First-principles data

| Formula | Symmetry | System | Method | Remark | Result | observed |
|---|---|---|---|---|---|---|
| SnPtSe4 | P2_1/m | - | DFT-r2SCAN | - | calculated band gap 0.40 eV | - |
| Mg2GeSiO6 | Cc | - | RPBE | - | hole mass (harmonic mean over directions) 3.889 m_e | - |
| YLuTaNbO8 | P2 | - | DFT-r2SCAN | - | calculated band gap 4.01 eV | - |
| Pb3Hf2SnO9 | P4/mmm | - | LAK | - | calculated band gap 3.18 eV | - |
| rock-salt TaC | Fm-3m | - | DFT-r2SCAN | - | density of states within about 0.2 eV of the Fermi level 0.305 states/eV per atom; mean Fermi velocity 9.943 10⁵ m/s | - |
| Mn2ZnS3 | C2/m | ordered C2/m structure | PET-OMat-S (machine-learned potential) | not the ground state | bulk modulus 64 GPa | - |
| thortveitite (Sc2Si2O7) | C2/m | +1% biaxial strain in the (001) plane | DFT-PBE | - | energy relative to the unstrained cell 1.580 meV/atom; mean in-plane stress, positive in tension 2.250 GPa | - |
| In4YSc3N8 | P3m1 | - | DFT (LDA) | - | electron effective mass 0.20 m_e | - |
| PbZnSSe | R3m | - | DFT-PBEsol | - | density 7.234 g/cm³; mean distance to the nearest neighbour 2.660 Å; lattice constant a 3.888 Å; lattice constant c 20.18 Å; mean distance from the Zn site to its 6 nearest neighbours 2.649 Å | - |
| ZrMo2O8 | - | 2D sheet, uniaxial strain of +3.2% in the sheet plane, transverse to the shortest primitive vector | PBE+U | - | calculated band gap 3.41 eV | - |
| CsRbTiF6 | P3m1 | - | DFT-PBEsol | - | lattice constant a 6.041 Å; lattice constant c 4.914 Å; density 4.066 g/cm³; mean distance to the nearest neighbour 2.138 Å | - |
| BiSbTe3 | Cm | - | PBE+D3(BJ) | - | lattice constant a 15.41 Å; lattice constant b 4.278 Å; lattice constant c 9.655 Å; density 7.467 g/cm³; mean distance to the nearest neighbour 2.944 Å; β of the conventional cell 94.12 ° | - |
| Pb2SnTiO6 | R3m | -0.8% [0001] uniaxial strain | DFT-PBE | - | volume 13.4 Å³/atom | - |
| SnV2S6 | - | 2D sheet, same cell size and shape as SnPt2S6 | WC | - | largest spin moment on one atom 0.640 μB | - |
| MgBeS4 | P21/c | - | PET-OMAD-S (machine-learned potential) | - | formation energy -0.74 eV/atom | - |
| AuAg2Pb2 | Aea2 | on the lattice of AuAg2In2 | DFT-PBEsol | doubtful | density of states within about 0.2 eV of the Fermi level 0.325 states/eV per atom | - |
| ordered CdSe0.375Te0.625 | Pm | Pm-ordered, unlike-pair fraction 54% | DFT-r2SCAN | - | volume 32.8 Å³/atom | - |
| MoSeS | C2/m | -1% (100) biaxial strain | GFN1-xTB (tight binding) | doubtful: it relaxed to a cell whose proportions differ from the given one's by over 8% | volume 18.7 Å³/atom | - |
| EuPdAgAs2 | P4/nmm | - | DFT-PBE | - | volume 20.9 Å³/atom | - |
| ordered Mg0.5Zn0.5Se | P6_3mc | - | DFT-PBEsol | doubtful: it includes the strain energy of another functional's geometry | formation energy -0.85 eV/atom | - |
| NbMnSi2 | Pmn2_1 | - | DFT-PBEsol | - | formation energy -0.48 eV/atom | - |
| Cu2CoSnSe4 | Fmm2 | -1.5% [001] uniaxial strain | DFT-PBEsol | - | magnetic moment 0.00 μB/atom | - |
| Ga5AlN6 | P3m1 | - | DFT-PBEsol | - | volume 11.6 Å³/atom | - |
| TiVO4 | P-42_1m | - | DFT-PBE | - | density of states within about 0.4 eV of the Fermi level 0.387 states/eV per atom; spin polarisation near the Fermi level 93.76 %; largest spin moment on one atom 0.940 μB | - |
| NiAs-type NiTe | P6_3/mmc | - | DFT (LDA) | doubtful | density of states within about 0.2 eV of the Fermi level 0.577 states/eV per atom | - |
| PtSe2 | - | 2D sheet | DFT-HSE06 | - | ionization potential 6.22 eV | - |
| S | P3_221 | - | DFT-r2SCAN | doubtful: it relaxed to a cell whose proportions differ from the given one's by over 8% | bulk modulus 12 GPa | S (orthorhombic, Fddd): bulk modulus = 7.7 GPa |
| wurtzite ZnS | P6_3mc | wurtzite input cell | PBE+D3 | - | volume 19.9 Å³/atom | volume = 19.81 Å³/atom (diffraction) |
| MgLa2Ni2 | P4/mbm | - | PET-OMAD-S (machine-learned potential) | - | volume 21.6 Å³/atom | - |
| Ta2NbCo9 | P-3m1 | - | RPBE | doubtful: it includes the strain energy of another functional's geometry | formation energy -0.15 eV/atom | - |
| beta′-NbRu | - | +1% [110] uniaxial strain | SevenNet-0 (machine-learned potential) | - | energy relative to the unstrained cell 0.192 meV/atom; uniaxial stress, positive in tension 0.347 GPa | - |
| Mo4S7Se | P3m1 | -1.5% biaxial strain in the (0001) plane | DFT-HSE06 | - | calculated band gap 1.21 eV | - |